Q: What does HSE give for TlGa₃AlN₅ [R3m, no. 160]?
A: The calculated minimum direct energy gap is 0.793 eV.

Task: estimate the AM05 result for MnFe₃Ni₄ [P2/m, no. 10] (biaxially strained by +1.5% in the (001) plane, cell otherwise fixed).
Answer: net magnetic moment μ 1.5 μB per atom

Q: What does GGA-PBEsol give for HfSn₃S₈ [R3̄m, no. 166] ((0001) in-plane biaxial strain of +1.5%)?
A: The conduction-band effective mass is 0.44 m_0.

Task: estimate the RPBE result for InBAs₂ [P3m1, no. 156].
Answer: V/N 22 Å3/atom

Task: estimate the PET-OMat-S (machine-learned potential) result for PdPtTe₂ [Pmmm, no. 47] (uniaxially strained by +3% along [001]).
Answer: ΔE vs. the undeformed cell 4.687 meV per atom and axial stress under uniaxial loading (tensile positive) 1.838 GPa

As measured, Y (P63/mmc) has a volume of 33.79 Å³/atom (diffraction).
Task: estimate the GGA-PBE result for hcp Y [P63/mmc].
Answer: V/N 33 Å3/atom

Measurements on unstrained YPO4 (I41/amd) find a highest zone-centre phonon of 1058 cm⁻¹ (Raman).
Q: What does PET-MAD-S 1.6 (machine-learned potential) give for xenotime YPO₄ [I4₁/amd, no. 141] (shear strain of +6.75% between the [100] and [001] directions) (remark: without LO-TO splitting)?
A: The top zone-centre optical mode is 1024 1/cm.

Task: estimate the DFT-LDA result for a 2D form of TaWMoS₆.
Answer: DOS near EF (about ±0.2 eV) 0.345 states/eV per atom

Q: What does GGA-PBEsol give for ScBiFe2O6 [R3]?
A: The calculated energy gap is 1.1 eV.

Task: estimate the MACE-MPA-0 (machine-learned potential) result for MgCdZn2O4 [Pm] (remark: without LO-TO splitting).
Answer: top zone-centre optical mode 538 1/cm

Task: estimate the MACE-MPA-0 (machine-learned potential) result for Mo6CoSe8 [R-3].
Answer: V/N 20 Å3/atom

Task: estimate the GGA-PBE result for AgCuCoSn [F4̄3m, no. 216].
Answer: density 9.349 g cm⁻³, mean distance to the closest neighbouring atom 2.721 Å, a 6.283 Å and avg. NN distance at the Co site (8 neighbors) 2.721 Å

Task: estimate the SevenNet-0 (machine-learned potential) result for Nb₂MnCoSb₂ [R3m, no. 160].
Answer: Hill shear modulus 32.82 GPa, modulus of elasticity (Hill average) 91.84 GPa, C11 200.6 GPa, C12 129.7 GPa, C13 135.5 GPa and C33 169.0 GPa

Task: estimate the SevenNet-l3i5+D3(BJ) (machine-learned potential) result for ordered Mg₀.₈Zn₀.₂O [R3̄m, no. 166] ((101̄0) in-plane biaxial strain of +3%).
Answer: V/N 10 Å3/atom

Q: What does PET-OMAD-S (machine-learned potential) give for ordered ZnS₀.₈Se₀.₂ [R3m, no. 160] (uniaxially strained by -1.5% along [112̄0])?
A: The V/N is 20 Å3/atom.

Q: What does PBE+D3(BJ) give for ordered Ga₀.₅Al₀.₅As₀.₅Sb₀.₅ [Pmm2, no. 25]?
A: The V/N is 26 Å3/atom.